Calculated properties

| compound | symmetry | functional | result | observed |
|---|---|---|---|---|
| CaCd(SeCN)4 | I-4 | r2SCAN, of the electrons alone, at long wavelengths | refr. index 1.840; birefringence magnitude 0.113 | - |
| Li4WO5 | I4 | DD-r2SCANH with spin-orbit coupling | energy by which the lowest direct gap exceeds the band gap with the DD-r2SCANH functional 0.05 eV | - |
| rhombohedral double perovskite Ba2BiO6Ta | - | HSE06 | theoretical lowest direct bandgap 3.64 eV; crystal density 8.05 g/cm³; energy above the convex hull of competing phases 25 meV atom⁻¹ | Ba2BiO6Ta (R-3): band gap = 3.2 eV (film, 40 nm, optical absorption) |
| Zr2Mo3Al | P63/mmc | r2SCAN | net magnetic moment μ 0.00 μ_B/atom | - |